Computed values

Sn3PtS2Se6 (P2/m) | HSE06+D3 | atomic volume 24.6 Å³ per atom
SnCl2 (Fm-3m) | DFT (LDA) | atomic volume 25.4 Å³ per atom; vs expt.: SnCl2 (Pnma): volume 26.49 Å³/atom (diffraction)
2H-Ge | GFN1-xTB (tight binding) | atomic volume 24.3 Å³ per atom; vs expt.: Ge (Fd-3m): volume 22.64 Å³/atom (298 K, diffraction)
C2N2O3 (Pnma) | HSE06+D3(BJ) | atomic volume 14.8 Å³ per atom
Pd5Pt4 (C2/m) | EAM (force field) | atomic volume 14.7 Å³ per atom
Sc4In3Te (Cmmm) | PET-OMAD-S (machine-learned potential) | atomic volume 24.3 Å³ per atom
Ti5Ge2Si3 (P2/m), at 3 GPa | DFT-r2SCAN | atomic volume 14.6 Å³ per atom
Na2AlFeO4 (P2/m) | MACE-MPA-0 (machine-learned potential) | atomic volume 10.5 Å³ per atom
Pb5Se4Te (Immm) | DFT-r2SCAN | atomic volume 30.6 Å³ per atom
Fe2Pd9Cu (P4/mmm) | DFT-r2SCAN | atomic volume 14.4 Å³ per atom
CrB-type TaB | CHGNet 0.3.0 (machine-learned potential) | atomic volume 11.4 Å³ per atom; vs expt.: volume 11.21 Å³/atom (diffraction)
CaAlNO (Pca2_1) | DFT-r2SCAN | atomic volume 13.2 Å³ per atom
C5H3ClN2O2 (P1), pressure: 8 GPa | r2SCAN+D3(BJ) | atomic volume 8.8 Å³ per atom; vs expt.: C5H3ClN2O2 (P1) at ambient pressure: volume 11.50 Å³/atom (100 K, diffraction)
Cd3Zn2STe4 (R3m) | DFT-r2SCAN | atomic volume 30.6 Å³ per atom
La4BiAs2Te (P-1) | DFT-PBEsol | atomic volume 31.2 Å³ per atom
Hf2TiIrO8 (C2/m), -1.5% biaxial strain in the (001) plane | DFT-PBEsol | atomic volume 11.4 Å³ per atom
In2Al2PAs3 (Cmm2), +1.5% (001) biaxial strain | mBEEF | atomic volume 25.2 Å³ per atom
ScInSeTe2 (R3m) | r2SCAN+D3(BJ) | atomic volume 28.7 Å³ per atom
AgCuAl2S4 (I-42m) | DFT-r2SCAN | atomic volume 19.6 Å³ per atom
KInS2 (Pna21), +2% biaxial strain in the (100) plane | DFT-PBEsol | atomic volume 28.6 Å³ per atom; vs expt.: unstrained KInS2 (C2/c): volume 27.91 Å³/atom (diffraction)
Cd4Hg3S6Se (R3m) | DFT-PBEsol | atomic volume 25.6 Å³ per atom
La2YBiTe2 (Imm2) | PET-OMat-S (machine-learned potential) | atomic volume 33.4 Å³ per atom
Sr2SnGeP4 (I-4) | DFT-PBEsol | atomic volume 25.1 Å³ per atom
CuS (C2/c) | DFT-r2SCAN | atomic volume 16.2 Å³ per atom; vs expt.: CuS (P63/mmc): volume 16.82 Å³/atom (55 K, diffraction)